Computed values

[PET-OMat-S (machine-learned potential)] Na2ZnSnSe2S2 (C2): B_0 = 33 GPa
[Stillinger-Weber (force field)] HgZn₅Te₆ (No. 156): B_0 = 50 GPa
[hybrid DFT (HSE06)] Y₂Ag₂Ga (No. 65): B_0 = 68 GPa
[DFT (PBEsol)] Cu₄Zn₂Ge₂Se₅S₃ (No. 1): B_0 = 74 GPa
[HSE06+D3(BJ)] Ca₂CdIBr₅ (No. 8): B_0 = 19 GPa
[DFT (PBEsol)] Ta₂Pd₃Ru₃Si₄ (No. 139): B_0 = 235 GPa
[rVV10] ZrV₂S₄Se₂ (No. 164): B_0 = 40 GPa
[DFT (PBEsol)] Au₃NbSe₄ (No. 215): B_0 = 36 GPa
[DFT (PBEsol)] Sc₂CdO₄ (No. 160): B_0 = 152 GPa
[DFT (LDA)] LiAgAl₂Se₄ (No. 82): B_0 = 53 GPa
[PET-OMAD-S (machine-learned potential)] Li₂PdAl (No. 216): B_0 = 71 GPa
[DFT (PBEsol)] AuCuGa2O4 (P-6m2): B_0 = 172 GPa
[PET-OMat-S (machine-learned potential)] Cs₂NaLiS₂ (No. 115): B_0 = 20 GPa
[DFT (PBEsol)] LiTiRuP (No. 216): B_0 = 179 GPa
[PET-OMat-S (machine-learned potential)] AuCuZnAl (P4mm): B_0 = 112 GPa
[DFT (PBEsol)] NiAgIn (No. 216): B_0 = 101 GPa
[hybrid DFT (HSE06)] Co₂MnIn (No. 225) (remark: doubtful): B_0 = 88 GPa
[Stillinger-Weber (force field)] CdZn₃TeSe₃ (No. 6): B_0 = 66 GPa
[PET-OMAD-S (machine-learned potential)] Ta₅NbN₆ (No. 174): B_0 = 290 GPa
[HSE06+D3(BJ)] Bi2P2Te4IBr3 (Cm): B_0 = 25 GPa
[DFT (PBEsol)] CuAu-ordered copper indium ditelluride (No. 115): B_0 = 51 GPa [experimental value: CuInTe2 (I-42d): bulk modulus = 45 GPa (at room temperature)]
[EAM (force field)] Mo2Al (I4/mmm) (remark: doubtful: it relaxed to a cell whose proportions differ from the given one's by over 8%): B_0 = 154 GPa
[DFT (PBEsol)] AuSbS₂ (No. 2): B_0 = 20 GPa
[DFT (r2SCAN)] Ba₂Sr₂Li₃AgAs₄ (No. 44): B_0 = 43 GPa
[rVV10] Bi₃SbSe₂Te₄ (No. 6): B_0 = 34 GPa
[PET-OMat-S (machine-learned potential)] LaIn2BiTe3S (Pm): B_0 = 19 GPa
[DFT (r2SCAN)] RbCs₂NbO₄ (No. 121): B_0 = 29 GPa
[MACE-MPA-0 (machine-learned potential)] InB₃Sb₄ (No. 8): B_0 = 83 GPa
[DFT (PBEsol)] InCdBiBr₂Cl₄ (No. 5): B_0 = 17 GPa
[SevenNet-0 (machine-learned potential)] Cu2ZnGeTe2S2 (Fmm2): B_0 = 55 GPa
[SevenNet-0 (machine-learned potential)] PtAuAgIn (No. 131): B_0 = 137 GPa
[DFT (PBEsol)] ZrAu4Zn3 (P4/mmm): B_0 = 140 GPa